* gamma-InSe (R3m), on the r2SCAN+rVV10 structure: RPA formation energy from the elements -0.62 eV/atom; vs measured: formation enthalpy = -118 kJ/mol (rhombohedral, 298 K)
* Mg2Pb (Fm-3m): r²SCAN+rVV10 formation energy from the elements -0.16 eV/atom; vs measured: formation enthalpy = -52.72 kJ/mol
* defect chalcopyrite zinc indium telluride: revPBE+D3 formation energy from the elements -0.28 eV/atom
* monazite neodymium phosphate: revTPSS formation energy from the elements -3.02 eV/atom; vs measured: formation enthalpy = -3.394 eV/atom (monazite, powder, 298.15 K, high temperature drop solution calorimetry)